Computed values

rock-salt NaF in Fm-3m (+1% biaxial strain in (001), no Poisson relaxation) was studied in DFT (PBEsol), where its calculated bandgap energy equals 6.02 eV. When unstrained NaF (NaCl structure, Fm-3m) is measured, the band gap is 11.6 eV.
InGaAlP3 in P3m1 was studied in DFT (r2SCAN), where its hole eff. mass (directional harmonic avg.) equals 0.275 mₑ.
Within PET-OMAD-S (machine-learned potential), AlB2-type YB2 in P6/mmm is found to have a V/N of 11.8 A^3/atom. Experimentally, it has a volume of 12.12 Å³/atom (diffraction).
WRu2Ag in Fm-3m was studied in r2SCAN+SOC, where its formation energy per atom equals 0.36 eV atom⁻¹.
Within DFT (r2SCAN), vacancy-ordered double perovskite Rb2SnBr6 in Fm-3m is found to have a calculated bandgap energy of 1.68 eV.
hexagonal close-packed Al was studied in PBE+D3, where its V/N equals 16.2 A^3/atom. Experiment gives Al (Fm-3m) a volume of 16.41 Å³/atom (diffraction).
Within r2SCAN+SOC, RuMo3N4 in P-6m2 is found to have a formation energy per atom of -0.14 eV atom⁻¹.
ScAlN2 in P4/mmm (uniaxial [110] strain of +2.4%) was studied in GW (G₀W₀@PBE), where its calculated direct band gap equals 1.733 eV.
SrGaSiH in P3m1 (+3.6% biaxial strain in (0001), no Poisson relaxation) was studied in DFT (PBEsol) (remark: doubtful), where its mean nearest-neighbor separation equals 2.139 Å, its shortest H nearest-neighbour distance equals 1.753 Å and its maximum first-shell H–neighbour separation r_max equals 1.753 Å.
LaAlGe in I41md was studied in PBE+D3(BJ), where its V/N equals 22.8 A^3/atom. Experimentally, it has a volume of 23.23 Å³/atom (diffraction).
InP was studied in PBE+D3(BJ), where its calculated direct band gap equals 0.653 eV. Experiment gives it a band gap of 1.34 eV (zinc blende, 300 K).
Within DFT (PBEsol), GaAlN2 in P3m1 (+1% biaxial strain in the (11-20) plane) is found to have a Hill-averaged Poisson ratio of 0.248, a longitudinal sound speed in the polycrystalline material of 8.460 km s⁻¹, a vt (polycrystal) of 4.895 km s⁻¹ and an elastic Debye temperature θD of 725.3 K.
NbMo2 in I4/mmm was studied in DFT (r2SCAN), where its room-temperature resistivity equals 4.5 micro-ohm cm.
Within DFT (r2SCAN), RbICl2 in R-3m is found to have a formation energy per atom of -1.30 eV atom⁻¹. Measurements on RbICl2 (Pnma) find a formation enthalpy of -491.3 kJ/mol (powder, reaction calorimetry with aqueous silver nitrate).
Within LAK, MgZnSe2 in R3m is found to have a hole eff. mass (directional harmonic avg.) of 0.419 mₑ.
Within DFT (PBEsol), B2 RhAl in Pm-3m is found to have a C44 of 120.4 GPa, a Hill-averaged Poisson ratio of 0.297, a longitudinal sound speed in the polycrystalline material of 6.502 km s⁻¹, a vt (polycrystal) of 3.496 km s⁻¹ and an elastic Debye temperature θD of 492.7 K.
Within DFT (PBEsol), Bi2O2Se in I4/mmm (under biaxial strain of +2.25% in the (001) plane) is found to have a lattice parameter a of 3.961 Å, a lattice constant c of 11.94 Å, a ρ of 9.372 g/cm3, a mean nearest-neighbor separation of 2.527 Å, a shortest Bi nearest-neighbour distance of 2.332 Å and a maximum first-shell Bi–neighbour separation r_max of 2.332 Å. In experiments on unstrained Bi2O2Se (tetragonal layered, I4/mmm), a = 3.88, c = 12.16 Å.
Sc2C in R-3m was studied in DFT (r2SCAN), where its V/N equals 17.7 A^3/atom.
Within DFT (r2SCAN), ZrTiC2 in P4/mmm (1/1 SL) is found to have a V/N of 11.7 A^3/atom.
Hf2CN in P-6m2 was studied in DFT (PBEsol), where its ρ equals 13.40 g/cm3, its mean nearest-neighbor separation equals 2.254 Å, its lattice parameter a equals 3.175 Å, its lattice constant c equals 10.87 Å and its average distance from the Hf site to its 6 nearest neighbors equals 2.283 Å.
Within DFT (PBEsol), hexagonal WC in P-6m2 (uniaxial [0001] strain of +2.4%) is found to have a room-temperature resistivity of 11.5 micro-ohm cm. In experiments on unstrained WC (WC type, P-6m2), the resistivity is 19.2 μΩ cm.
LiI in P63/mmc was studied in PET-OMAD-S (machine-learned potential), where its E − E_rocksalt equals 0.45 meV/atom.
Within optB88-vdW, Ti in P6/mmm (under biaxial strain of -1.5% in the (0001) plane) is found to have a ρλ perpendicular to the c-axis of 11.68 10⁻¹⁶ Ω m², an out-of-plane (c-axis) ρλ product of 13.53 10⁻¹⁶ Ω m², an E_strained − E_unstrained of 6.265 meV/atom and an average in-plane stress (tensile positive) of -3.967 GPa.
Within DFT (PBE), WPtGe2 in Fm-3m is found to have a formation energy per atom of 0.21 eV atom⁻¹.
Within PET-MAD-S 1.6 (machine-learned potential), Hf2CuAl in Fm-3m is found to have a C44 of 51.99 GPa, a Hill-averaged Poisson ratio of 0.409, a longitudinal sound speed in the polycrystalline material of 3.747 km s⁻¹, a vt (polycrystal) of 1.469 km s⁻¹ and an elastic Debye temperature θD of 190.6 K.
marcasite-type RuP2 in Pnnm was studied in PET-OMAD-S (machine-learned potential), where its V/N equals 14.3 A^3/atom. As measured, RuP2 (Pnnm) has a volume of 14.42 Å³/atom (diffraction).
fluorite-type CoSi2 in Fm-3m was studied in GFN1-xTB (tight binding) (remark: without LO-TO splitting), where its highest-frequency Γ mode without LO–TO splitting equals 336 cm^-1.
wurtzite MgSe in P63mc was studied in GW (G₀W₀@PBEsol), where its calculated bandgap energy equals 3.99 eV. When MgSe (zinc blende, F-43m) is measured, the band gap is 4.05 eV (300 K).
wurtzite BP (under biaxial strain of +1.6% in the (11-20) plane) was studied in DFT (PBEsol), where its bulk modulus B equals 152 GPa. Measurements on unstrained BP (zinc blende, F-43m) find a bulk modulus of 174 GPa (powder, 300 K, XRD in diamond anvil cell).
Within DFT (PBEsol), TiRuAl in I4mm is found to have a lowest zone-centre optic mode frequency (negative when imaginary) of 192.1 cm^-1.
CsCl-type YRh was studied in DFT (PBEsol), where its formation energy per atom equals -0.80 eV atom⁻¹. In experiments on it, the formation enthalpy is -152 kJ/mol (298 K, high temperature calorimetry).
ScLiS2 in P3m1 was studied in DFT (r2SCAN), where its ρ equals 2.465 g/cm3, its mean nearest-neighbor separation equals 2.446 Å, its lattice parameter a equals 3.735 Å, its lattice constant c equals 6.470 Å and its average distance from the Li site to its 4 nearest neighbors equals 2.447 Å.